Calculated properties

W2B in I4/mcm, (110) plane strained biaxially by -0.75% by HSE06 -> density of states within about 0.2 eV of the Fermi level 0.430 states/eV per atom
β-MoGe2 in I4/mmm by LDA -> volume 14.7 Å³/atom; vs measured: MoGe2 (Pnma): volume = 15.65 Å³/atom (diffraction)
rock salt TiN, (111) plane strained biaxially by +1% by GGA-PBEsol -> volume 9.4 Å³/atom; vs measured: unstrained TiN (Fm-3m): volume = 9.49 Å³/atom (diffraction)
La4NiIn3 in Pmm2 by r2SCAN+rVV10 -> density of states within about 0.2 eV of the Fermi level 0.876 states/eV per atom
MgNb2Ni3 in P4/mmm, ε_biax = +1.6% in the (001) plane, all other strains zero by GGA-PBEsol -> lowest optical phonon at the zone centre (negative if imaginary) 91.71 cm⁻¹
Na2LiAgAu2C6 in C2 by r²SCAN -> density 4.462 g/cm³, mean distance to the nearest neighbour 1.737 Å, lattice constant a 11.27 Å, lattice constant b 7.189 Å, lattice constant c 6.631 Å, β of the conventional cell 119.7 °
BiSbP2S2 in P1 by PET-MAD-S 1.6+D3(BJ) (machine-learned potential) -> volume 27.0 Å³/atom
K2CdSnS3Se in Cm by GGA-PBEsol -> formation energy -0.81 eV/atom
Cu3AsSeS3 in R3m by r2SCAN-L -> density of states within about 0.4 eV of the Fermi level 0.457 states/eV per atom, energy of mixing from Cu3AsS4 and Cu3AsSe4 in the P-43m structure 5.326 meV/atom
LiNbIrTl in F-43m by GGA-PBEsol (remark: doubtful) -> static dielectric constant 40.6
ScAgCd2 in Fm-3m by SevenNet-l3i5 (machine-learned potential) -> shear modulus (Hill average) 10.88 GPa, Young's modulus (Hill average) 31.00 GPa, elastic constant C11 71.01 GPa, elastic constant C12 67.75 GPa, elastic constant C44 28.89 GPa, Poisson's ratio (Hill average) 0.425
ZnTeO4 in P2/c, ε_biax = +3.6% in the (010) plane, all other strains zero by rev-vdW-DF2 -> calculated band gap 0.77 eV
W2N in P63/mmc, (10-10) plane strained biaxially by +1.5% by HSE06 (remark: without LO-TO splitting) -> highest zone-center phonon frequency 575 cm-1
Zr2MoPd in P4/mmm by GGA-PBEsol -> elastic Debye temperature 306.5 K
ZrTeS4 in C2/m by GLLB-SC -> hole mass (harmonic mean over directions) 0.366 m_e
Mg3BN3 in P4/mmm, under an applied pressure of 12 GPa by r2SCANh -> calculated smallest direct gap 1.435 eV
CaYPt2 in P4/mmm, +1.5% uniaxial deformation along [001], cell otherwise fixed by MS0 -> calculated band gap 0.00 eV
BeLiVO4 in I-4 by GGA-PBEsol -> mean electron effective mass 3.61 m_e
NaSrAlH6 in F-43m, +3% shear, axes [001] and [110] by r2SCAN+D4 -> calculated band gap 3.19 eV
La4Ni3PtSi4 in C2 by r²SCAN -> formation energy -0.86 eV/atom
YScAu4 in C2/m by vdW-DF-cx -> volume 19.1 Å³/atom
Al2Ir in Pmmm by r²SCAN (remark: doubtful) -> mean distance to the nearest neighbour 2.610 Å, lattice constant a 2.911 Å, lattice constant b 3.542 Å, lattice constant c 8.236 Å
Ta2AlC MAX phase in P63/mmc, +1.2% biaxial strain in the (10-10) plane by HSE06 -> volume 14.4 Å³/atom
ZrGeO4 in Cmmm by GGA-PBEsol -> hole mass (harmonic mean over directions) 1.691 m_e, shear modulus (Hill average) 107.0 GPa, Young's modulus (Hill average) 275.9 GPa, Poisson's ratio (Hill average) 0.289, longitudinal speed of sound in a polycrystal 7.978 km/s